Calculations on ordered Cd0.2Zn0.8Se0.8Te0.2 (space group R3m, no. 160) (ε_biax = -0.8% in the (11-20) plane) with Stillinger-Weber (force field) (remark: without LO-TO splitting) yield a highest phonon wavenumber at q = 0 (without LO–TO splitting) of 329 1/cm.

With r2SCAN+D3(BJ), we obtain for SiP (silicon phosphide) (space group P-3m1, no. 164) (ε_biax = -1% in the (0001) plane) a volume of 20.2 A^3/atom. As measured, unstrained SiP (Cmc21) has a volume of 20.64 Å³/atom (293 K, diffraction).

Calculations on Cu2Sc2Sr3O5Se2 (space group I4/mmm, no. 139) with MACE-MPA-0 (machine-learned potential) yield an enthalpy of formation of -2.48 eV per atom.

With rVV10, we obtain for ZnSnSe2 (space group P6_3mc, no. 186) a hole effective mass m_h* harmonically averaged over directions of 0.362 mₑ, a G_Hill of 11.33 GPa, a Young's modulus E in the Hill approximation of 29.92 GPa, an elastic stiffness coefficient c11 of 64.30 GPa and an elastic stiffness coefficient c12 of 24.30 GPa.

Calculations on Hg3In3As2PSe3 (space group Cm) with LDA yield an energy of mixing ΔE_mix (reference states: HgInAsSe and HgInPSe, both in space group R3m) of -0.332 meV/atom.

Calculations on layered hexagonal MoMgN2 with optB88-vdW yield a volume of 9.9 A^3/atom. Measurements on it find a volume of 9.68 Å³/atom (298 K, diffraction).

Calculations on Ga3AgSc2 (space group Pmm2, no. 25) (P = 4 GPa) with r2SCAN yield a volume of 17.3 A^3/atom.

Calculations on KTlIn2F4 (space group Pm) with r2SCAN (remark: doubtful: the cell and its end members may not have kept one structure) yield an energy of mixing ΔE_mix (reference states: KTl3F4 and KIn3F4, both in space group Pm) of -14.94 meV/atom.